DFT results

PbCuO2 in P4/nmm / r2SCAN+rVV10 / volume 14.0 Å³ per atom
KCuMnF6 in C2/c / GGA-PBEsol / volume 15.2 Å³ per atom
NdPO4 in P21/c / r²SCAN / volume 12.3 Å³ per atom [measured: volume 12.14 Å³/atom (diffraction)]
Ba4Zr5O14 in Cmmm / r²SCAN / volume 14.7 Å³ per atom
Tl2NiVF6 in I4/mmm / GGA-PBE / volume 15.2 Å³ per atom
high-temperature tetragonal lanthanum cuprate / HSE06 / volume 13.4 Å³ per atom [measured: La2CuO4 (Cmce): volume 13.58 Å³/atom (diffraction)]
LuSI in Pmmn / GGA-PBE / volume 37.0 Å³ per atom
HfF3 (hafnium trifluoride) in Pm-3m / r2SCAN+rVV10 / volume 18.0 Å³ per atom
TmBi2O4Cl in P4/mmm / r2SCAN+rVV10 / volume 16.2 Å³ per atom [measured: volume 16.29 Å³/atom (diffraction)]
Cs2NiFeO4 in Cm / r2SCAN+rVV10 / volume 17.7 Å³ per atom
Na4NiSbO6 in C2 / r2SCAN+U / volume 11.1 Å³ per atom
TiAsS in Immm / r2SCAN+rVV10 / volume 16.6 Å³ per atom
SrPbCu2O4 in I4mm / r²SCAN / volume 13.6 Å³ per atom
Ca4Mn3SnO12 in P21/c / r2SCAN+U / volume 10.9 Å³ per atom
La3Au3Bi4 in I-43d / r²SCAN / volume 28.1 Å³ per atom
AgAlSnSe4 in I-4 / HSEsol / volume 26.4 Å³ per atom